Computed values

OFR2 predicts that MnPd2Co in I4/mmm has an average DOS within approximately ±0.2 eV of the Fermi level of 0.646 states/eV per atom, a Fermi-surface average of v_F of 3.707 10⁵ m/s, a spin polarisation in the vicinity of the Fermi level of -48.91 % and a maximum atom-resolved spin moment of 3.741 Bohr magnetons.
HSE06+D3 predicts that C14H12Br4 in P-1 (P = 1 GPa) has a longest center-to-vertex distance in the H coordination polyhedron of 1.086 Å and a ΔV/V_0 of -7.758 %.
HSE06 predicts that NbMo2C2 in R-3m has a calculated energy gap of 0.0 eV.
r2SCAN gives Ta3W2Mo3 in Pmmm (remark: doubtful: two programs disagree under PBEsol) a refractive index n (λ = 589 nm) of 3.239, an extinction coefficient at 589 nm of 3.235 and an extinction coefficient at 193 nm of 3.424.
optB88-vdW gives C6H5ClN2 in P-1 (remark: doubtful) a directionally averaged hole effective mass (harmonic mean) of 4.105 mₑ.
mTASK predicts that InAl2P2Sb in Imm2 has a calculated energy gap of 1.5 eV.
PBEsol gives USi2 in I41/amd a ΔE_f of -0.3 eV/atom. Experiment gives it a formation enthalpy of -128.1 kJ/mol (tellurium reaction calorimetry).
HSE06 gives Cd2SeTe in P-4m2 a calculated energy gap of 1.0 eV.